Simulation summary

Calculations on rhombohedral ordered MgSe0.5S0.5 in R-3m with r²SCAN yield a density of 3.48 g/cm³, an energy above competing phases of 19 meV/atom and a cohesive energy of 3.78 eV/atom.

Calculations on CsCl-type MnHg in Pm-3m with r²SCAN yield a volume of 18.2 Å³ per atom. Measurements on MnHg (Pm-3m) find a volume of 18.38 Å³/atom (diffraction).

Calculations on monoclinic Ba3Si2As4 in C2/c with r²SCAN yield a lattice thermal conductivity in its best direction at 300 K by the Boltzmann equation in r2SCAN of 1.41 W/(m K).

Calculations on zinc-blende Ge0.5Si0.5 with r²SCAN with the gap of HSE06, with independent particles yield a highest principal refractive index at 1550 nm of 3.52.

Calculations on CaNiAs2O7 in P21/c with r²SCAN+U yield a volume of 13.0 Å³ per atom.

Calculations on rhombohedral PbSb2Te4 in R-3m with vdW-DF3-opt2 yield a volume of 33.1 Å³ per atom.

With r²SCAN, of the electrons alone, at long wavelengths, we obtain for trigonal BaGeTeO6 in P312 a birefringence of 0.113 and a refractive index of 1.801.

Calculations on rhombohedral Ca2Au6Si3 in R-3c with r²SCAN yield a volume of 18.8 Å³ per atom.

With r²SCAN+rVV10, we obtain for the (112) surface of Al2CS in I-42d (remark: may be polar) a surface energy of 2.34 J/m².

Calculations on α-LiAlH4 with r²SCAN yield a density of 0.94 g/cm³, an energy above competing phases of 28 meV/atom and a cohesive energy of 2.62 eV/atom. In experiments on LiAlH4 (P21/c), the density is 917 kg/m³ (298 K) and the cohesive energy is 1472.7 kJ/mol (298.15 K, atomisation enthalpy at 298 K).

Calculations on orthorhombic Cu2MgIn2S5 in C222_1 (temperature: 300) with r²SCAN yield a lattice thermal conductivity along c at 300 K by the Boltzmann equation in r2SCAN of 6.30 W/(m K) and a rise in the lattice thermal conductivity in r2SCAN at 300 K with one isotope of each element of 0.45 %.

Calculations on CdAl4As4S in Imm2 with r²SCAN yield a shear modulus of 38 GPa and a Young's modulus of 97 GPa.

With r²SCAN+rVV10, we obtain for tetragonal BaPdIn3 in I4mm a net magnetic moment of 0.00 μB per atom.

With the bands' velocities (r²SCAN, with PBEsol's spin-orbit correction), we obtain for HfZr4C4 in I4/m a plasma energy in r2SCAN, with any correction for spin-orbit coupling of 3.36 eV.

With r²SCAN, we obtain for the (0001) surface of hexagonal Cr2GaC in P6_3/mmc a surface energy of 2.07 J/m².

With HSE06+D3, we obtain for RhTe6Cl3 in R-3c a volume of 27.2 Å³ per atom.

With Meep, on r²SCAN with the gap of HSE06, we obtain for rhombohedral ordered PbTe0.5Se0.5 in R-3m a wire-grid extinction ratio at 248 nm of 15.1 dB and a wire-grid transmittance at 248 nm of 45 %.

Calculations on rhombohedral YZnPO in R-3m with r²SCAN+rVV10 yield a density of 5.14 g/cm³, an energy above competing phases of -48 meV/atom and a cohesive energy of 5.22 eV/atom.

With r²SCAN+rVV10, we obtain for orthorhombic HgCd2Se3 in Imm2 a shear modulus of 14 GPa and a Young's modulus of 38 GPa.

With r²SCAN, we obtain for the (101) surface of orthorhombic NaMg4Ga in Pmma a surface energy of 0.60 J/m².

Calculations on the (201) surface of monoclinic La3Mg7In4 in C2/m with r²SCAN+rVV10 yield a surface energy of 1.03 J/m².

Calculations on the (20-3) surface of monoclinic Sr3Mg7Ga4 in C2/m with r²SCAN yield a surface energy of 0.76 J/m².

With Boltzmann equation in r²SCAN+U, we obtain for orthorhombic YMoO3 in Pnma a share of the lattice thermal conductivity that is tunnelling between modes at 300 K by the Boltzmann equation in r2SCAN+U of 31.00 % and a mean width of the phonons, as a share of their frequency, at 300 K by the Boltzmann equation in r2SCAN+U of 7.00 %.

With PBEsol with the coupling to phonons, we obtain for tetragonal ScTi2Al5 in I4/mmm a Sommerfeld coefficient γ of 14.07 mJ/(mol K²).

With r²SCAN, we obtain for the (100) surface of orthorhombic IrGeAs in Pmn2_1 a work function of 4.78 eV.

Calculations on the (010) surface of monoclinic CuInSeS in Cc with r²SCAN yield a surface energy of 0.45 J/m².

With strained cells' stresses (r²SCAN), we obtain for triclinic ordered CuIn0.5Al0.5Te0.5S1.5 in P1 a longitudinal modulus, as AMSET was given it of 108 GPa.

Calculations on tetragonal InSe in I4/mmm with r²SCAN+rVV10, for the best-conducting or the mean polarisation yield a photon energy at which transitions between bands give an ε2 of 1 for the best-conducting or the mean polarisation of 1.19 eV.

Calculations on rhombohedral Mg3Ge9B36C in R3m with HSEsol yield a theoretical band gap of 1.67 eV.

Calculations on the (10-2) surface of Tl3BSe2S in P21/m with r²SCAN+rVV10 yield a surface energy of 0.29 J/m².

Calculations on orthorhombic CsLaZnTe3 in Cmcm with Boltzmann equation in r²SCAN yield a share of the lattice thermal conductivity that is tunnelling between modes at 300 K by the Boltzmann equation in r2SCAN of 12.87 %, a ratio of the best direction's lattice thermal conductivity to the worst's at 300 K by the Boltzmann equation in r2SCAN of 4.31, a lattice thermal conductivity in r2SCAN at 300 K in the worst direction of 0.266 W/(m K), a mean width of the phonons, as a share of their frequency, at 300 K by the Boltzmann equation in r2SCAN of 3.94 % and a mean lattice thermal conductivity at 300 K by the Boltzmann equation in r2SCAN of 0.68 W/(m K).

Calculations on dolomite-type SrSn(BO3)2 in R-3 with r²SCAN yield a shear modulus of 53 GPa and a Young's modulus of 138 GPa.